We ran PET-OMAD-S (machine-learned potential) on In2AlSbAs2 (P3m1, No. 156) (remark: without LO-TO splitting) and found that its highest zone-center phonon frequency is 340 cm⁻¹.
We ran r2SCAN on ScBiAl2O6 (R32, No. 155) and found that its calculated smallest direct gap is 2.995 eV.
When silica (C2, No. 5) ((001)-plane biaxial strain: +1.5%) is calculated with PET-OMat-S+D3(BJ) (machine-learned potential), the volume is 17 Å³ per atom. As measured, unstrained SiO2 (P3221) has a volume of 13.03 Å³/atom (diffraction).
We ran MEAM (force field) on Fe2CoNi2 (I4mm, No. 107) and found that its elastic constant C44 is 93.74 GPa.
When beta-tin nitride (P63/m, No. 176) is calculated with PET-OMat-S (machine-learned potential), the bulk modulus is 110 GPa. Experiment gives Sn3N4 (γ, spinel, Fd-3m) a bulk modulus of 149 GPa (equation of state).
When BiMn2SbO6 (R3, No. 146) ((0001)-plane biaxial strain: +2.25%) is calculated with PBEsol, the net magnetic moment is 0.8 μB per atom.
When AgPt7 (Fm-3m, No. 225) is calculated with PBEsol (remark: doubtful), the density of states within about 0.2 eV of the Fermi level is 1.234 states/eV per atom.
We ran PBEsol on Na3NbO8 (I-42m, No. 121) and found that its mean electron effective mass is 2.21 electron masses.